Calculated properties

[PBE+D3(BJ)] trigonal Se: cell volume per atom = 24.4 Å^3/atom; vs lab value: volume 26.10 Å³/atom (diffraction)
[DFT (PBE)] Li2Co3NbO8 in No. 166, -3% uniaxial strain along [1-100] (remark: doubtful): harmonic mean of the directional hole effective masses = 2.511 mₑ
[MACE-MPA-0+D3(BJ) (machine-learned potential)] Ca2GaTaN4 in No. 99: frequency of the lowest Γ-point optical mode (negative values denote imaginary frequencies) = 83.99 cm⁻¹
[WC] Tl2MoO6 in P-31m, on the lattice of In2MoO6: calculated electronic band gap = 1.30 eV
[PET-MAD-S 1.6 (machine-learned potential)] MgAg2GeTe4 in No. 82: enthalpy of formation = -0.34 eV per atom
[DFT (PBEsol)] Pb2ZrTiO6 in No. 25, +0.5% biaxial strain in the (001) plane (remark: doubtful): effective mass of electrons = 1.03 mₑ
[DFT (PBE)] ordered Ge1.5Si1.5N4 in No. 146: ε(0) = 10.5
[DFT (PBE)] CeOCl in Cmme: magnetic moment per atom = 0.00 μB/atom